compound  symmetry  system  theory  remark  result  measured
C4H9NO4Se  Pc  at 4 GPa  r2SCAN+D3(BJ)  -  cell volume per atom 8 A^3/atom  -
Mg4ZrTiO8  P-1  -  PBEsol+U  -  calculated E_gap 3.4 eV  -
TaPb2  Fddd  under uniaxial strain of +3% in the [010] direction, other dimensions fixed  vdW-DF2  -  average DOS within approximately ±0.4 eV of the Fermi level 0.587 states/eV per atom  -
In3Al3P4As2  P3m1  under biaxial strain of +3% in the (0001) plane  HSE06  -  calculated direct band gap 1.649 eV; mh* (harmonic average over directions) 0.277 m_e  -
RuPt2AgRh4  R-3m  -  MACE-MPA-0 (machine-learned potential)  -  softest optical mode frequency at q = 0 (negative if unstable) -57.90 cm^-1  -
SrCl2  P-3m1  -  rev-vdW-DF2  -  calculated direct band gap 4.906 eV  SrCl2 (Fm-3m): band gap = 7.5 eV (Cl K and L2)
Ru6CoCu  Pm-3  -  LDA  doubtful: it includes the strain energy of another functional's geometry  E_f 0.5 eV atom⁻¹  -
Fe6PtNi  Fm-3m  -  PBEsol  -  B0 154 GPa  -
C16H16N2S4  P-1  at 4 GPa  rVV10  doubtful  mh* (harmonic average over directions) 4.185 m_e  -
Ba2ZnBi2  Cmc2_1  in the unit cell of Ba2CdBi2  HSE06  -  calculated E_gap 0.3 eV  -
C8H32B6CrO2  P21/c  at 6 GPa  PBEsol  not the ground state; doubtful: the run may have ended in a false, metastable or unconverged electronic or spin state  mh* (harmonic average over directions) 7.090 m_e; largest local spin magnetic moment μ_spin 1.784 Bohr magnetons  -
Ca2Nb2Ni11Pd  I4/mmm  -  r2SCAN  -  cell volume per atom 13 A^3/atom  -
K2LiAlH6  Fm-3m  -  RPA@r2SCAN  -  E_f -0.4 eV atom⁻¹  -
MnFe2Pt2Pd5  P4mm  -1.6% biaxial strain in the (001) plane  SevenNet-0 (machine-learned potential)  -  E_strain 2.445 meV/atom; average in-plane normal stress (+ tensile, − compressive) -1.866 GPa  -
BaPdGa6  P4/mmm  -  PET-OMAD-S (machine-learned potential)  -  elastic tensor component C44 28.44 GPa; Poisson's ratio νH in the Hill approximation 0.298; vL (polycrystal) 3.864 km s⁻¹; aggregate shear-wave velocity VS 2.072 km s⁻¹; θD from elastic constants 254.7 K  -
FeCo3Ni3  P63/m  -3.6% biaxial strain in the (0001) plane, other dimensions held  r2SCAN  -  net magnetization 1.4 Bohr magnetons per atom  -
Al2PSb  P1  -  HSE06  -  E_f -0.4 eV atom⁻¹  -
LaNiO3  Pm-3m  -  RPA@r2SCAN  -  E_f -2.3 eV atom⁻¹  -
Ge2H6O2S  Cmcm  -  GW (G0W0 from HSE06)  -  calculated direct band gap 5.822 eV  -
CsVCl3  P6_3/mmc  under biaxial strain of +0.5% in the (0001) plane  r2SCAN  doubtful: the run may have ended in a false, metastable or unconverged electronic or spin state  lattice parameter a 7.376 angstrom; lattice constant c 5.762 angstrom; volumetric mass density 3.551 g/cm3; mean distance to the closest neighbouring atom 2.702 angstrom; shortest Cl nearest-neighbour distance 2.462 angstrom; first-shell Cl bond distance (max.) 2.462 angstrom  unstrained CsVCl3 (P63/mmc): a = 7.228, c = 6.03 Å (diffraction)
PbCdSe2  P6_3mc  uniaxial strain ∥ [11-20]: -1.5%  PET-OMAD-S (machine-learned potential)  -  cell volume per atom 29 A^3/atom  -
Fe3Pd  Immm  -  PET-OMat-S (machine-learned potential)  -  softest optical mode frequency at q = 0 (negative if unstable) 93.05 cm^-1  -
SrScS2  R-3m  -  SCAN  -  average DOS within approximately ±0.2 eV of the Fermi level 0.439 states/eV per atom; average Fermi velocity 5.046 10⁵ m/s  -
CuAgP2N4  I-4  -  PBEsol  -  elastic tensor component C33 307.6 GPa; elastic tensor component C44 107.7 GPa; Poisson's ratio νH in the Hill approximation 0.320; vL (polycrystal) 7.373 km s⁻¹; aggregate shear-wave velocity VS 3.796 km s⁻¹; θD from elastic constants 583.2 K  -